According to r2SCAN, Nb6FeRu5 in C2/m has a computed band gap of 0.00 eV.
At the r2SCAN level, Mo2Rh9Pd in P4/mmm, tetragonal shows a principal EFG component Vzz at the Mo site of 0.59 ×10²¹ V/m², an EFG asymmetry parameter η at the Mo site of 0.00, an absolute value of the nuclear quadrupole coupling constant of molybdenum of 0.312 MHz and a max. NQR freq. (Mo) of 0.094 MHz.
According to HSE06, NaAgF5 in C2/c has a computed band gap of 0.00 eV.
According to r2SCAN+rVV10, SrMgSb2 in P4/nmm, tetragonal has a mean atoms-in-molecules (AIM) charge on Sr of 1.41 e, a mean atoms-in-molecules (AIM) charge on Mg of 1.54 e and a mean atoms-in-molecules (AIM) charge on Sb of -1.48 e.
At the r2SCAN+rVV10 level, CsCrP2Se2S5 in C2, monoclinic shows a closest P–S contact distance of 2.02 Å, a closest P–Se contact distance of 2.18 Å, a closest Cr–S contact distance of 2.42 Å and a closest Cs–S contact distance of 3.54 Å.
At the r2SCAN level, Sr2ThZrN4 in P2/m, monoclinic shows an energy separation between the two highest valence bands of 0.26 eV.
According to r2SCAN, Rb6Au5Cl in C2/m has a mean atoms-in-molecules (AIM) charge on Rb of 0.81 e, a mean atoms-in-molecules (AIM) charge on Au of -0.79 e and a mean atoms-in-molecules (AIM) charge on Cl of -0.86 e.
At the r2SCAN level, YSc2HfAs4 in P2/m shows an atomic volume of 21.2 Å^3/atom.
At the r2SCAN level, LaOS in I4/mmm, tetragonal shows an atomic volume of 20.6 Å^3/atom. In experiments on LaOS (Cmce), the volume is 19.43 Å³/atom (diffraction).
According to r2SCAN+rVV10, Tl2BaTe2 in R-3m has a principal EFG component Vzz at the Te site of -4.82 ×10²¹ V/m² and an EFG asymmetry parameter η at the Te site of 0.00.
According to r2SCAN+rVV10 shifted to the HSE06 gap, K2BaSbF in P4/mmm, tetragonal has a computed absorption onset relative to the band gap of 0.02 eV, a direct absorption edge (α = 10 μm⁻¹) of 2.40 eV, a direct optical absorption coefficient α at λ = 589 nm of 8.0 per μm and a theoretical maximum power conversion efficiency of a 0.5 μm thick solar cell from direct absorption of 32.1 %.
At the r2SCAN level, SrMg6Ag6 in Immm shows an ε1 at 633 nm of -18 and an optical dielectric constant (imaginary part, 633 nm) of 5.9.
At the r2SCAN level, Ca3AgIn3Sn2 in P-62m, hexagonal shows an occupation n_4d per Ag atom of 9.8, a silver 4d band centre (filled states only, Fermi level at zero) of -5.22 eV, an occupation n_5s per In atom of 1.3, an indium 5s band centre (filled states only, Fermi level at zero) of -5.61 eV, an occupation n_5p per In atom of 2.5 and an indium 5p band centre (filled states only, Fermi level at zero) of -2.84 eV.
At the r2SCAN+rVV10 level, FrBiTe2 in R-3m, rhombohedral shows an occupation n_6s per Bi atom of 2.0, a mean energy of the filled bismuth 6s states measured from the valence band edge of -10.10 eV, an occupation n_6p per Bi atom of 2.5, an occupation n_5s per Te atom of 1.8, a mean energy of the filled tellurium 5s states measured from the valence band edge of -9.87 eV and an occupation n_5p per Te atom of 4.7.
At the r2SCAN level, Cu2NiTe4 in Imma, orthorhombic shows a site-resolved magnetic moment (Ni) of 0.24 μ_B.
At the r2SCAN+U level, BeMnSi2O6 in C2/c, monoclinic shows a closest Si–O contact distance of 1.61 Å, a closest Be–O contact distance of 1.63 Å and a closest Mn–O contact distance of 2.10 Å.